Calculated properties

Formula, Space group, Case, Theory, Average volume per atom [Å3/atom], measured
In6AuNiCoPd, Pm, under biaxial strain of -3% in the (001) plane, DFT (r2SCAN), 18.8, -
InHf2P, P6_3/mmc, -, DFT (r2SCAN), 20.5, -
In2O3 (indium(III) oxide), C2/m, at 4 GPa, DFT (PBEsol), 12.0, In2O3 (R-3c) at ambient pressure: volume = 12.61 Å³/atom (diffraction)
In8IrCu3, Pm-3m, at 3 GPa, r2SCAN+SOC, 20.2, -
CrBaF6, R-3m, "AFM, alternating (10-10) planes", DFT (PBEsol), 13.6, CrBaF6 (R-3m): volume = 13.83 Å³/atom (diffraction)
PtIr, I4_1/amd, -, MS-B86bl, 14.4, -
Ge2H12Al2N2, P21/c, -, rVV10, 12.3, -
In2Al2NAs3, Pmm2, -2% uniaxial strain along [001], DFT (r2SCAN), 21.5, -